Computed values

Pd3Ni3GeSi2 (P-6)
functional: PBE+rVV10L
calculated E_gap: 0.00 eV

AlAs2In2Sb (Imm2, no. 44), under biaxial strain of -2.4% in the (010) plane
functional: DFT (PBE)
calculated E_gap: 0.00 eV

zirconium titanium silicide (ZrTi3Si8) (C222, no. 21), +2% uniaxial deformation along [100]
functional: DFT (PBEsol)
calculated E_gap: 0.00 eV

gallium aluminum phosphide (Ga3AlP4) (Amm2, no. 38), under biaxial strain of +1.5% in the (001) plane
functional: GW (G0W0@PBE)
calculated E_gap: 1.89 eV

indium gallium nitride (InGaN2) (P3m1, no. 156), under biaxial strain of +1.5% in the (0001) plane
functional: HSE06@PBE
calculated E_gap: 1.45 eV
observed: In0.5Ga0.5N (alloy, wurtzite, P63mc): band gap 1.75 eV (film, 295 K, optical absorption)

barium strontium titanium oxide (Ba2SrTi3O9) (Pm, no. 6)
functional: DFT (r2SCAN)
calculated E_gap: 2.44 eV

tantalum platinum sulfide (TaPtS4), two-dimensional (2D) nanosheet, under an in-plane biaxial strain of +3%
functional: RPBE+SOC
calculated E_gap: 0.00 eV

SeSnTe, two-dimensional (2D) nanosheet, lattice fixed to that of MoSeTe
functional: hybrid DFT (HSE06)
calculated E_gap: 0.00 eV

MoReS2Se2, two-dimensional (2D) nanosheet
functional: PBE+SOC
calculated E_gap: 0.00 eV

HfGeSi4N8 (Pm), +2.25% uniaxial strain along [010]
functional: HSE06@PBE
calculated E_gap: 4.07 eV

vanadium niobium tantalum silicide (VNbTa2Si2) (Amm2, no. 38), under 6 GPa pressure
functional: DFT (PBEsol)
calculated E_gap: 0.00 eV

GeSi4C5 (Cm), at 12 GPa
functional: DFT (PBE)
calculated E_gap: 1.37 eV

tungsten molybdenum sulfide (WMo4S10) (Cm, no. 8), under biaxial strain of +3% in the (100) plane
functional: GFN1-xTB (tight binding)
calculated E_gap: 0.97 eV
observed: Mo0.8W0.2S2 (alloy): optical gap 1.82 eV (band-gap emission energy, mechanically exfoliated monolayer, photoluminescence)

barium copper nickel phosphide (BaCuNiP2) (I-4m2, no. 119)
functional: DFT (PBE)
calculated E_gap: 0.00 eV

Y2ScIn3N6 (C2), +0.8% uniaxial strain along [001]
functional: HSEsol
calculated E_gap: 2.25 eV

W2SSe3 (P2/m), +2% biaxial strain in the (001) plane
functional: GW (G0W0@PBE)
calculated E_gap: 1.09 eV

LiAuTe (Fddd)
functional: PBE+D3(BJ)
calculated E_gap: 0.95 eV

lithium barium phosphide (LiBaP) (P-62m, no. 189), under biaxial strain of +2.4% in the (0001) plane
functional: hybrid DFT (HSE06)
calculated E_gap: 1.34 eV

hafnium titanium oxide (Hf3TiO8) (P4/mmm, no. 123)
functional: DFT (PBEsol)
calculated E_gap: 1.39 eV

zirconium vanadium hydride (ZrV2H4) (I4_1/a, no. 88)
functional: PBE+D2
calculated E_gap: 0.00 eV

cobalt nickel silicide (CoNi3Si4) (R3, no. 146)
functional: DFT (PBEsol)
calculated E_gap: 0.00 eV

sodium lithium chloride (NaLiCl2) (Amm2, no. 38)
functional: PBE+D4
calculated E_gap: 4.96 eV

ZrSiO4 (Cmmm), at 6 GPa
functional: HSE06@PBE
calculated E_gap: 3.39 eV
observed: ZrSiO4 (body-centred tetragonal, I41/amd) at ambient pressure: band gap 6.5 eV (approximate experimental value)

orthorhombic perovskite BaO3Ti
functional: hybrid DFT (HSE06)
calculated E_gap: 3.52 eV
observed: BaO3Ti (P4mm): band gap 3.3 eV